Compound  Space group  Method  Remark  Result  measured
SnPbCl4  P-1, no. 2  B1WC  doubtful: it includes the strain energy of another functional's geometry  E_mix (ref. PbCl2 and SnCl2, both P21/m) 3.333 meV atom⁻¹  -
SrMg2Sb2  P-3m1, no. 164  r²SCAN  -  mean atomic volume 30.4 A^3/atom  volume 29.96 Å³/atom (diffraction)
Hg3PbS3Te  Pmn21  GGA-PBEsol  -  mean atomic volume 27.0 A^3/atom  -
half-Heusler HfPtGe  -  HSE  -  mean atomic volume 19.2 A^3/atom  -